First-principles data

Q: What does r2SCAN+rVV10 give for Fe4Ni (R-3m)?
A: The bulk modulus is 186 GPa.
Experiment gives Fe0.8Ni0.2 (alloy, ε (hcp), P63/mmc) a bulk modulus of 171.8 GPa (high-pressure phase, extrapolated to zero pressure, diamond-anvil XRD).

Task: estimate the r²SCAN result for the (0001) surface of 1T-MnSe<sub>2</sub> (P-3m1).
Answer: work function 5.4 eV

Q: What does r²SCAN give for La2MgAl7 (P-4m2)?
A: The energy of the cheapest swap of two unlike atoms is 0.09 eV.

Q: What does the study of a defect in HSE06 (with r2SCAN+rVV10's lattice and size correction) give for Mo on Bi's site in Ca2Bi10O17 (P1)?
A: The defect's donor level by HSE06, below the conduction-band bottom is 0.61 eV, the defect's acceptor level by HSE06, above the valence-band top is 2.97 eV and the defect's deepest level by HSE06, from the nearer band edge is 1.49 eV.

Q: What does HSE06 with spin-orbit coupling where it matters give for monoclinic MgSnAs<sub>2</sub>O<sub>8</sub> (C2/m)?
A: The electron effective mass is 0.40 electron masses.

Task: estimate the r²SCAN result for orthorhombic Ga<sub>6</sub>Cu<sub>7</sub>Ba (Ibam).
Answer: volume 15 Å³ per atom

Task: estimate the r2SCAN+rVV10 result for hexagonal AlZnGd (P6<sub>3</sub>/mmc).
Answer: bulk modulus 75 GPa

Q: What does r2SCAN+rVV10 give for tetragonal Al<sub>3</sub>Y<sub>5</sub>C<sub>4</sub> (P4/mbm)?
A: The bulk modulus is 109 GPa.

Task: estimate the r²SCAN result for orthorhombic Ga<sub>3</sub>Co<sub>5</sub> (Cmmm).
Answer: bulk modulus 191 GPa

Q: What does r2SCAN+rVV10 give for hexagonal Bi<sub>3</sub>Sn<sub>3</sub>Cu<sub>2</sub>La<sub>10</sub> (P-62m)?
A: The mean surface energy of the equilibrium shape is 0.95 J/m², the share of the equilibrium shape on its main form of face is 50 %, the flatness of the equilibrium shape is 1, the elongation of the equilibrium shape is 1.02, the sphericity of the equilibrium shape is 0.94 and the formation energy of a 5 nm particle is -0.597 eV per atom.

Q: What does HSE give for monoclinic CdHgO<sub>2</sub> (C2/m)?
A: The computed least direct gap is 1.95 eV.

Q: What does r²SCAN give for the (001) surface of tetragonal SnMnCu<sub>2</sub>Te<sub>4</sub> (I-42m)?
A: The adsorption energy of H by r2SCAN is 0.40 eV, the adsorption energy of N by r2SCAN is 1.97 eV and the adsorption energy of H less that of N by r2SCAN is -1.57 eV.

Q: What does HSE give for tetragonal ZnMgLi<sub>2</sub>N<sub>2</sub> (P-4m2)?
A: The magnetic moment is 0.0 μB per atom.

Q: What does r²SCAN give for tetragonal Zn<sub>2</sub>GeS<sub>4</sub> (I-42m)?
A: The binding energy of a hydrogen-like donor is 70.7 meV, the orbital radius of a hydrogen-like donor is 12.3 Å and the static permittivity that screens a point charge is 8.3.

Task: estimate the RPBE result for the (001) surface of Pr2Ni5B4 (C2/m) (no spin).
Answer: surface energy 1.1 J/m²

Task: estimate the HSE result for tetragonal Ta<sub>2</sub>Mg<sub>3</sub>O<sub>8</sub> (I4<sub>1</sub>/a).
Answer: volume 11 Å³ per atom

Q: What does r²SCAN give for monoclinic TiHf<sub>5</sub>N<sub>6</sub> (C2/m)?
A: The adsorption energy of F by r2SCAN is -2.863 eV.

Task: estimate the r²SCAN result for Sn2O3 (R-3).
Answer: electron effective mass 1.24 electron masses

Q: What does r2SCAN+rVV10 give for the (110) surface of 3C-SiC (atoms: as cut)?
A: The semilocal ionisation energy is 6.10 eV and the semilocal electron affinity is 4.42 eV.
Experimentally, SiC (3C, F-43m) has an electron affinity of 4 eV. Experimentally, SiC (cubic, F-43m) has an ionisation energy of 7 eV (photoemission threshold).

Q: What does HSE give for orthorhombic GaTeI (Pnnm)?
A: The computed least direct gap is 2.37 eV.

Task: estimate the an optimally tuned hybrid (PBE-based, with a spin-orbit correction) result for SrGeSe2 (P21/c).
Answer: computed excess of the least direct gap over the band gap, by the optimally tuned hybrid 0.00 eV

Task: estimate the r²SCAN result for the (110) surface of Cu2Ga2Se3S (C2).
Answer: surface energy 0.5 J/m²

Task: estimate the r²SCAN result for a bromine interstitial defect in D022 Al<sub>3</sub>Ti (remark: with the framework broken).
Answer: binding energy of one added Br atom -4.89 eV

Q: What does GGA-PBEsol give for trigonal Ga<sub>3</sub>Fe<sub>2</sub> (P-3m1)?
A: The density is 7.58 g/cm³, the energy above competing phases is 59 meV/atom and the states at Fermi level is 0.46 per eV per atom.

Task: estimate the r²SCAN result for orthorhombic In<sub>5</sub>Cu<sub>3</sub>La<sub>2</sub> (Ibam) (face: (1 0 0)).
Answer: surface energy of the lowest termination of (100) 0.90 J/m² and work function of the lowest termination of (100) 3.52 eV

Q: What does r²SCAN give for the (20-21) surface of hexagonal Zn<sub>2</sub>Pd<sub>3</sub>Pr (P6/mmm)?
A: The surface energy is 1.3 J/m².

Q: What does r2SCAN+rVV10 give for rhombohedral Ca<sub>3</sub>SrO<sub>4</sub> (R-3m)?
A: The bulk modulus is 113 GPa.

Task: estimate the HSE result for tetragonal Zr<sub>4</sub>Ca<sub>3</sub>BaO<sub>12</sub> (P4/mmm).
Answer: computed band gap 4.7 eV

Q: What does HSE give for Ag3VO4 (C2/c)?
A: The volume is 15 Å³ per atom.
Experimentally, Ag3VO4 (C2/c) has a volume of 14.58 Å³/atom (100 K, diffraction).

Q: What does HSE give for monoclinic SnZrO<sub>4</sub> (P2/c)?
A: The computed least direct gap is 5.45 eV.

Task: estimate the r2SCAN+rVV10 result for delta-SnAu (P6<sub>3</sub>/mmc).
Answer: computed band gap 0.0 eV
As measured, SnAu (P63/mmc) has a band gap of 0 eV (B8_1, a metal, no gap).

Q: What does r2SCAN+rVV10 give for rhombohedral As<sub>3</sub>Se<sub>2</sub> (R-3m)?
A: The bulk modulus is 42 GPa.